First-principles data

| Compound | Symmetry | System | Functional | Remark | Result | lab value |
|---|---|---|---|---|---|---|
| copper thiophosphate (Cu₃PS₄) | Pmn2₁, orthorhombic | - | r2SCAN | without LO-TO splitting | highest zone-center phonon frequency 497 cm-1 | highest zone-centre phonon 539 cm⁻¹ (298 K, A' mode, IR and Raman) |
| TaW₂Mo₂C₅ | P3m1, trigonal | under +3% shear between [0001] and [1-100] | PET-OMAD-S (machine-learned potential) | - | energy relative to the unstrained cell 6.139 meV/atom; shear stress 6.256 GPa | - |
| TiWO₅ | Pmm2, orthorhombic | - | SevenNet-0 (machine-learned potential) | without LO-TO splitting | highest zone-center phonon frequency 918 cm-1 | - |
| CdZn₂In₂O₆ | R3m, rhombohedral | ε_biax = +1.6% in the (11-20) plane | PBEsol | doubtful: the gap is so narrow that the bands may be inverted | hole mass (harmonic mean over directions) 0.755 m_e | - |
| Hf₂TiVO₈ | Cm, monoclinic | -0.75% [001] uniaxial strain | r2SCAN | - | longest distance from O to its first shell of neighbours 2.511 Å; mean transverse strain 0.242 % | - |
| MnFePdNi5 | P4/mmm | - | PBEsol | - | volume 11.3 Å³/atom | - |
| Cd5Ga3 | Pmmm | +3% biaxial strain in the (010) plane | PBEsol+D3 | - | density of states within about 0.2 eV of the Fermi level 0.350 states/eV per atom | - |
| antiperovskite Ca₃SnO | Pm-3m, cubic | - | WC | - | volume 21.9 Å³/atom | volume 22.59 Å³/atom (diffraction) |